dolomite CaMgC2O6, -2.4% biaxial strain in the (0001) plane by PBEsol -> volume per atom 10.4 Å³/atom; vs observed: unstrained CaMgC2O6 (R-3): volume 10.71 Å³/atom (diffraction)
sulvanite Cu3TaTe4 by PBE -> volume per atom 27.2 Å³/atom
trigonal SnReS2Se2 (space group #156) by PBE+D3(BJ) -> volume per atom 20.7 Å³/atom
tetragonal erbium niobium sulfide ErNbS4 (space group #119) by PBEsol -> volume per atom 22.7 Å³/atom